According to r²SCAN+rVV10, Cr2OSI2 [Pmm2] has a formation energy of -1.14 eV/atom. At the PET-MAD-S 1.6 (machine-learned potential) level, monoclinic Ge5N8Sn [Pm] ((001) biaxial strain, ε = -1.2%) shows an energy difference ΔE with respect to the unstrained lattice of 3.312 meV/atom and a mean in-plane stress σ_∥ (positive = tensile) of -3.469 GPa. According to rigid-ion Morse (force field), CrFeO3 [R32] has a volume of 9.7 A^3/atom. According to DFT (PBEsol), hexagonal FeNiP [P-62m] has a volume of 10.6 A^3/atom. At the rev-vdW-DF2 level, tetragonal CdO3SnZn [P4mm] (lattice fixed to that of MgSnZnO3) shows a ⟨d_NN⟩ of 2.127 Å and an average distance from the Cd site to its 4 nearest neighbors of 2.242 Å. According to DFT (PBEsol), monoclinic Co2NiRuSi8 [P2/m] ((001) biaxial strain, ε = +1%) has a lattice parameter a of 6.714 Å, a lattice parameter b of 3.839 Å, a lattice parameter c of 6.600 Å, a volumetric mass density of 5.230 g/cm3, a ⟨d_NN⟩ of 2.313 Å and a minimum distance from Co to its nearest neighbors of 2.268 Å. At the DFT (PBE) level, cubic MgO3Ti [Pm-3m] shows a bulk modulus of 181 GPa. In the lab, MgO3Ti (R-3) shows a bulk modulus of 161 GPa (single crystal, high-pressure single-crystal X-ray diffraction). At the PET-OMAD-S (machine-learned potential) level, cubic perovskite PbMoO3 [Pm-3m] (at 2 GPa) shows a lowest zone-centre optic mode frequency (negative when imaginary) of 41.06 cm⁻¹. According to LAK, rhombohedral Al4AsSb3 [R3m] has a calculated energy band gap of 1.03 eV. According to PET-OMAD-S (machine-learned potential), δ′-NNb (remark: without LO-TO splitting) has a highest-frequency Γ mode without LO–TO splitting of 656 cm⁻¹. At the DFT (PBE) level, a two-dimensional crystal of S8Sn2TiZr shows a VBM depth below vacuum of 6.48 eV. At the PET-MAD-S 1.6 (machine-learned potential) level, VMo3P4 [Pmm2] (+2% uniaxial strain along [001]) shows a volume of 14.3 A^3/atom. According to DFT (PBEsol), PrBi2O4I [P4/mmm] (+0.5% uniaxial strain along [100]) has a lattice parameter c of 9.431 Å, a volumetric mass density of 8.394 g/cm3, a ⟨d_NN⟩ of 2.444 Å, a minimum distance from Bi to its nearest neighbors of 2.254 Å, a longest Bi bond length in the first coordination shell of 2.262 Å and a mean transverse strain ε_trans of -0.178 %. When unstrained PrBi2O4I (P4/mmm) is measured, a = 3.969, c = 9.619 Å (diffraction). According to DFT (r2SCAN), trigonal Al2GaInP4 [P3m1] ((0001) biaxial strain, ε = +3%) (remark: without LO-TO splitting) has a highest-frequency Γ mode without LO–TO splitting of 437 cm⁻¹. At the DFT (PBEsol) level, ThB6 [Pm-3m] shows an electronic DOS in a window of about ±0.2 eV centered on the Fermi energy of 0.226 states/eV per atom. According to DFT (r2SCAN), tetragonal GeO8SiZr2 [I-4] has a formation energy of -3.12 eV/atom. At the DFT (r2SCAN) level, tetragonal Hg4SSeTe2 [P-42m] (lattice fixed to that of Cd4SSeTe2) shows a ⟨d_NN⟩ of 2.662 Å and an average distance from the Hg site to its 4 nearest neighbors of 2.723 Å. According to DFT (PBEsol), MnRu2Al [I4/mmm] (-1% biaxial strain in the (001) plane) has a net magnetization of 0.00 Bohr magnetons per atom. According to DFT (PBE), TiReSe4 [P-6m2] has a net magnetization of 0.08 Bohr magnetons per atom. According to DFT (r2SCAN), ilmenite-type MgO3Sn (5 GPa) has a volume of 11.0 A^3/atom. According to DFT (PBE), monoclinic Ge2PbSi [Cm] (P1 ordering, 50% unlike pairs) has a volume of 27.3 A^3/atom. According to DFT (PBEsol), cubic Ba2O6RuTa [Fm-3m] has an electronic DOS in a window of about ±0.2 eV centered on the Fermi energy of 0.351 states/eV per atom, an electron spin polarization in an energy window around E_F of -74.38 %, a Voigt–Reuss–Hill shear modulus of 96.60 GPa, a Hill Young's modulus E_H of 247.4 GPa, a largest local spin magnetic moment μ_spin of 0.573 μ_B and a Voigt-Reuss-Hill Poisson ratio ν_VRH of 0.281. According to PET-OMat-S (machine-learned potential), hexagonal AlNiS7Y3 [P6_3] ((0001) biaxial strain, ε = -2%) (remark: not the ground state) has a volume of 19.9 A^3/atom. At the DFT (PBEsol) level, orthorhombic Cl2Pb ((010) biaxial strain, ε = +0.75%) shows a directionally averaged hole effective mass (harmonic mean) of 3.186 m_e, an energy difference ΔE with respect to the unstrained lattice of 0.096 meV/atom and a mean in-plane stress σ_∥ (positive = tensile) of 0.255 GPa. At the DFT-LDA level, 21R-CSi shows an electron effective mass m* of 0.51 m_e. As measured, CSi (alpha, wurtzite, P63mc) has an electron mass of 0.6 m_e (300 K). According to DFT (PBE), Cs2Zn3N2Se [P6/mmm] (at 3 GPa) has a volume of 27.4 A^3/atom. According to DFT (r2SCAN), trigonal Cd2HgTe4Zn [P3m1] has a directionally averaged hole effective mass (harmonic mean) of 0.159 m_e. At the DFT (PBE) level, ZrBrCl [P4/nmm] shows a volume of 23.1 A^3/atom. According to DFT (PBEsol), LuAlGa2O6 [Cm] has a volume of 11.8 A^3/atom. According to PBE+U, orthorhombic CaCoMnO4 [Pnma] has a formation energy of -2.15 eV/atom. At the hybrid DFT (HSE06) level, cubic In3NaP4Sr [P-43m] shows a calculated energy band gap of 0.97 eV. According to DFT (r2SCAN), tetragonal AsNi2SbZn2 [P4mm] has an electronic DOS in a window of about ±0.2 eV centered on the Fermi energy of 0.394 states/eV per atom.